Simulation summary

PET-MAD-S 1.6+D3(BJ) (machine-learned potential) run on WSTe (R3m, no. 160) finished: orientation-averaged phonon thermal conductivity at 300 K = 20.77 W/m-K, basal-plane (⊥ c) lattice thermal conductivity at T = 300 K = 30.26 W/m-K, lattice contribution to the c-axis thermal conductivity at 300 K = 1.802 W/m-K, isotopically pure lattice thermal conductivity κ_pure at 300 K, averaged over x, y and z = 21.82 W/m-K
DFT (r2SCAN) run on MgZn₄SSe₄ (R3m, no. 160) (remark: doubtful) finished: orientation-averaged phonon thermal conductivity at 300 K = 12.15 W/m-K, basal-plane (⊥ c) lattice thermal conductivity at T = 300 K = 13.32 W/m-K, lattice contribution to the c-axis thermal conductivity at 300 K = 9.806 W/m-K, isotopically pure lattice thermal conductivity κ_pure at 300 K, averaged over x, y and z = 12.74 W/m-K
PET-OMat-S (machine-learned potential) run on CdO (cadmium oxide) (F4̄3m, no. 216), at 3 GPa finished: orientation-averaged phonon thermal conductivity at 300 K = 16.65 W/m-K, isotopically pure lattice thermal conductivity κ_pure at 300 K, averaged over x, y and z = 17.43 W/m-K
PET-OMAD-S (machine-learned potential) run on ZnGePAs (I2₁2₁2₁, no. 24) finished: orientation-averaged phonon thermal conductivity at 300 K = 18.75 W/m-K, isotopically pure lattice thermal conductivity κ_pure at 300 K, averaged over x, y and z = 19.52 W/m-K
DFT-PBEsol run on CdAlSbSe (R3m, no. 160) (remark: doubtful) finished: orientation-averaged phonon thermal conductivity at 300 K = 7.873 W/m-K, basal-plane (⊥ c) lattice thermal conductivity at T = 300 K = 8.426 W/m-K, lattice contribution to the c-axis thermal conductivity at 300 K = 6.766 W/m-K, isotopically pure lattice thermal conductivity κ_pure at 300 K, averaged over x, y and z = 8.016 W/m-K
DFT (r2SCAN) run on LiGaO2 (I41/amd) finished: orientation-averaged phonon thermal conductivity at 300 K = 10.29 W/m-K, basal-plane (⊥ c) lattice thermal conductivity at T = 300 K = 11.09 W/m-K, isotopically pure lattice thermal conductivity κ_pure at 300 K, averaged over x, y and z = 10.34 W/m-K; vs lab value: LiGaO2 (Pna21): thermal conductivity 17 W/(m K) (single crystal, 295 K, 3-omega)
DFT-PBEsol run on HfSiO4 (P-421m) (remark: doubtful: two programs disagree under PBEsol) finished: orientation-averaged phonon thermal conductivity at 300 K = 5.517 W/m-K, basal-plane (⊥ c) lattice thermal conductivity at T = 300 K = 5.801 W/m-K, lattice contribution to the c-axis thermal conductivity at 300 K = 4.948 W/m-K, isotopically pure lattice thermal conductivity κ_pure at 300 K, averaged over x, y and z = 5.529 W/m-K; vs lab value: HfSiO4 (I41/amd): thermal conductivity 11 W/(m K) (polycrystal, 295 K)
PET-MAD-S 1.6 (machine-learned potential) run on InGaN₂ (indium gallium nitride) (Pmn2₁, no. 31) finished: orientation-averaged phonon thermal conductivity at 300 K = 61.82 W/m-K, isotopically pure lattice thermal conductivity κ_pure at 300 K, averaged over x, y and z = 65.20 W/m-K
DFT (r2SCAN) run on zinc-blende GaSb finished: orientation-averaged phonon thermal conductivity at 300 K = 37.39 W/m-K, isotopically pure lattice thermal conductivity κ_pure at 300 K, averaged over x, y and z = 38.36 W/m-K; vs lab value: thermal conductivity 0.33 W/(cm K) (cubic, 300 K)
DFT-PBEsol run on Mg₅ZnTe₆ (magnesium zinc telluride) (P31m, no. 157) (remark: doubtful) finished: orientation-averaged phonon thermal conductivity at 300 K = 6.165 W/m-K, basal-plane (⊥ c) lattice thermal conductivity at T = 300 K = 5.940 W/m-K, lattice contribution to the c-axis thermal conductivity at 300 K = 6.616 W/m-K, isotopically pure lattice thermal conductivity κ_pure at 300 K, averaged over x, y and z = 6.312 W/m-K
PET-OMat-S (machine-learned potential) run on ZnCdTe₂ (zinc cadmium telluride) (Pmc2₁, no. 26) finished: orientation-averaged phonon thermal conductivity at 300 K = 4.845 W/m-K, isotopically pure lattice thermal conductivity κ_pure at 300 K, averaged over x, y and z = 4.929 W/m-K; vs lab value: Cd0.5Zn0.5Te (alloy, F-43m): thermal conductivity 2.473 W/(m K) (295 K, photopyroelectric diffusivity and effusivity)
DFT-PBEsol run on fluorite-type SrCl₂ (Fm3̄m, no. 225) finished: orientation-averaged phonon thermal conductivity at 300 K = 2.810 W/m-K, isotopically pure lattice thermal conductivity κ_pure at 300 K, averaged over x, y and z = 2.832 W/m-K; vs lab value: thermal conductivity 2.3 W/(m K) (300 K)
DFT-PBEsol run on In₄GaAsBi₄ (R3m, no. 160) (remark: doubtful; metallic, and in good metals electrons carry most of the heat; the lattice part leaves out scattering by electrons, so may be too high) finished: orientation-averaged phonon thermal conductivity at 300 K = 2.018 W/m-K, lattice contribution to the c-axis thermal conductivity at 300 K = 1.324 W/m-K, isotopically pure lattice thermal conductivity κ_pure at 300 K, averaged over x, y and z = 2.020 W/m-K
PET-OMat-S (machine-learned potential) run on magnesite (MgCO3) (R-3c), +0.75% biaxial strain in the (0001) plane finished: orientation-averaged phonon thermal conductivity at 300 K = 13.40 W/m-K, basal-plane (⊥ c) lattice thermal conductivity at T = 300 K = 13.77 W/m-K, lattice contribution to the c-axis thermal conductivity at 300 K = 12.66 W/m-K, isotopically pure lattice thermal conductivity κ_pure at 300 K, averaged over x, y and z = 13.72 W/m-K; vs lab value: MgCO3 (R-3c): thermal conductivity 7.95 W/(m K) (polycrystal, 99% dense, 308 K, measured on a machined disk); unstrained MgCO3 (magnesite, R-3c): thermal conductivity 5.83 W/(m K) (polycrystal, 298 K), thermal conductivity 5.83 W/(m K)
PET-OMAD-S+D3(BJ) (machine-learned potential) run on GeSiO4 (P21/c) finished: orientation-averaged phonon thermal conductivity at 300 K = 35.69 W/m-K, isotopically pure lattice thermal conductivity κ_pure at 300 K, averaged over x, y and z = 37.53 W/m-K
PET-OMat-S+D3(BJ) (machine-learned potential) run on ZrSnS4 (P3m1), 1 + 1 superlattice finished: orientation-averaged phonon thermal conductivity at 300 K = 8.974 W/m-K, basal-plane (⊥ c) lattice thermal conductivity at T = 300 K = 12.70 W/m-K, lattice contribution to the c-axis thermal conductivity at 300 K = 1.530 W/m-K, isotopically pure lattice thermal conductivity κ_pure at 300 K, averaged over x, y and z = 9.173 W/m-K
DFT (r2SCAN) run on CdInBiTe (cadmium indium bismuth telluride) (R3m, no. 160) (remark: doubtful: two programs disagree under PBEsol) finished: orientation-averaged phonon thermal conductivity at 300 K = 4.889 W/m-K, basal-plane (⊥ c) lattice thermal conductivity at T = 300 K = 4.949 W/m-K, isotopically pure lattice thermal conductivity κ_pure at 300 K, averaged over x, y and z = 4.929 W/m-K
DFT-PBEsol run on zinc-blende GaP (F-43m) finished: orientation-averaged phonon thermal conductivity at 300 K = 103.1 W/m-K, isotopically pure lattice thermal conductivity κ_pure at 300 K, averaged over x, y and z = 115.4 W/m-K; vs lab value: thermal conductivity 0.8 W/(cm K)
DFT-PBEsol run on zinc-blende ZnS (F-43m) (remark: doubtful: two programs disagree under PBEsol) finished: orientation-averaged phonon thermal conductivity at 300 K = 40.93 W/m-K, isotopically pure lattice thermal conductivity κ_pure at 300 K, averaged over x, y and z = 47.85 W/m-K; vs lab value: thermal conductivity 27 W/(m K) (cubic, single crystal, undoped)
DFT (r2SCAN) run on Li₂CdZnAs₂ (lithium cadmium zinc arsenide) (R3m, no. 160) finished: orientation-averaged phonon thermal conductivity at 300 K = 3.569 W/m-K, basal-plane (⊥ c) lattice thermal conductivity at T = 300 K = 3.750 W/m-K, lattice contribution to the c-axis thermal conductivity at 300 K = 3.206 W/m-K, isotopically pure lattice thermal conductivity κ_pure at 300 K, averaged over x, y and z = 3.630 W/m-K
PET-MAD-S 1.6 (machine-learned potential) run on Si (Ia3̄, no. 206), at 4.5 GPa (remark: metallic, and in good metals electrons carry most of the heat; the lattice part leaves out scattering by electrons, so may be too high) finished: orientation-averaged phonon thermal conductivity at 300 K = 30.12 W/m-K, isotopically pure lattice thermal conductivity κ_pure at 300 K, averaged over x, y and z = 30.91 W/m-K; vs lab value: Si (Ia-3) at ambient pressure: thermal conductivity 20 W/(m K) (polycrystal, 300 K, measured total)
PET-MAD-S 1.6 (machine-learned potential) run on cubic LiZnSb finished: orientation-averaged phonon thermal conductivity at 300 K = 5.532 W/m-K, isotopically pure lattice thermal conductivity κ_pure at 300 K, averaged over x, y and z = 5.635 W/m-K
PET-OMAD-S (machine-learned potential) run on In5AlSb6 (P3m1) finished: orientation-averaged phonon thermal conductivity at 300 K = 6.338 W/m-K, basal-plane (⊥ c) lattice thermal conductivity at T = 300 K = 6.737 W/m-K, lattice contribution to the c-axis thermal conductivity at 300 K = 5.541 W/m-K, isotopically pure lattice thermal conductivity κ_pure at 300 K, averaged over x, y and z = 6.368 W/m-K
PET-OMat-S (machine-learned potential) run on In₂BiP (indium bismuth phosphide) (P4̄m2, no. 115) finished: orientation-averaged phonon thermal conductivity at 300 K = 3.892 W/m-K, basal-plane (⊥ c) lattice thermal conductivity at T = 300 K = 4.218 W/m-K, lattice contribution to the c-axis thermal conductivity at 300 K = 3.240 W/m-K, isotopically pure lattice thermal conductivity κ_pure at 300 K, averaged over x, y and z = 3.894 W/m-K
PET-OMat-S (machine-learned potential) run on wurtzite ZnTe (P63mc) finished: orientation-averaged phonon thermal conductivity at 300 K = 12.96 W/m-K, basal-plane (⊥ c) lattice thermal conductivity at T = 300 K = 12.97 W/m-K, lattice contribution to the c-axis thermal conductivity at 300 K = 12.94 W/m-K, isotopically pure lattice thermal conductivity κ_pure at 300 K, averaged over x, y and z = 13.36 W/m-K; vs lab value: ZnTe (F-43m): thermal conductivity 18 W/(m K) (300 K); ZnTe (cubic, F-43m): thermal conductivity 0.18 W/(cm K), or 18 W/(m K) (300 K)
PET-OMat-S (machine-learned potential) run on MgAl₂O₄ spinel finished: orientation-averaged phonon thermal conductivity at 300 K = 29.11 W/m-K, isotopically pure lattice thermal conductivity κ_pure at 300 K, averaged over x, y and z = 29.49 W/m-K; vs lab value: thermal conductivity 15 W/(m K) (spinel, single crystal, 298 K)
PET-MAD-S 1.6 (machine-learned potential) run on rock-salt MgSe (Fm3̄m, no. 225), -0.75% uniaxial strain along [111] finished: orientation-averaged phonon thermal conductivity at 300 K = 10.62 W/m-K, basal-plane (⊥ c) lattice thermal conductivity at T = 300 K = 10.36 W/m-K, lattice contribution to the c-axis thermal conductivity at 300 K = 11.13 W/m-K, isotopically pure lattice thermal conductivity κ_pure at 300 K, averaged over x, y and z = 10.94 W/m-K
DFT-PBEsol run on ZnHg₃S₄ (zinc mercury sulfide) (P4̄3m, no. 215) finished: orientation-averaged phonon thermal conductivity at 300 K = 1.487 W/m-K, isotopically pure lattice thermal conductivity κ_pure at 300 K, averaged over x, y and z = 1.496 W/m-K
DFT (r2SCAN) run on NaCuS (sodium copper sulfide) (P6̄m2, no. 187) (remark: doubtful: two programs disagree under PBEsol) finished: orientation-averaged phonon thermal conductivity at 300 K = 2.886 W/m-K, basal-plane (⊥ c) lattice thermal conductivity at T = 300 K = 3.469 W/m-K
DFT-PBEsol run on Hg3MgS4 (P-43m) (remark: doubtful: two programs disagree under PBEsol) finished: orientation-averaged phonon thermal conductivity at 300 K = 1.021 W/m-K, isotopically pure lattice thermal conductivity κ_pure at 300 K, averaged over x, y and z = 1.022 W/m-K
DFT (r2SCAN) run on LaInSe₂ (lanthanum indium selenide) (Pmn2₁, no. 31) (remark: doubtful) finished: orientation-averaged phonon thermal conductivity at 300 K = 1.192 W/m-K, isotopically pure lattice thermal conductivity κ_pure at 300 K, averaged over x, y and z = 1.195 W/m-K
DFT-PBEsol run on SrO₂ (strontium oxide) (C2/c, no. 15) finished: orientation-averaged phonon thermal conductivity at 300 K = 4.513 W/m-K, isotopically pure lattice thermal conductivity κ_pure at 300 K, averaged over x, y and z = 4.521 W/m-K